Simulation summary

GeZrO4 (space group Cmmm), +2% [010] uniaxial strain by rigid-ion Morse (force field) → average volume per atom 11.2 Å^3/atom [measured: unstrained GeZrO4 (I41/a): volume 10.41 Å³/atom (diffraction)]
BAl2As2Sb (space group Cm) by MACE-MPA-0+D3(BJ) (machine-learned potential) → average volume per atom 20.9 Å^3/atom
goethite (HFeO2) (space group Pnma), (001)-plane biaxial strain: +0.75% by CHGNet 0.3.0 (machine-learned potential) (remark: not the ground state) → average volume per atom 9.0 Å^3/atom [measured: unstrained HFeO2 (Pnma): volume 8.63 Å³/atom (273 K, diffraction)]
ordered In0.5Ga0.25Al0.25Sb (space group Pmm2) by DFT (LDA) → average volume per atom 30.9 Å^3/atom
Nb5TaZrN7 (space group Cm) by DFT-PBEsol → average volume per atom 10.7 Å^3/atom
AlYLa2O6 (space group P3m1) by SevenNet-l3i5 (machine-learned potential) → average volume per atom 14.5 Å^3/atom
NbV2TiO8 (space group Cmmm), -0.5% [100] uniaxial strain by DFT-PBE → average volume per atom 10.7 Å^3/atom
YSi2TaO8 (space group I-4m2), +1% [100] uniaxial strain by DFT-PBE → average volume per atom 11.4 Å^3/atom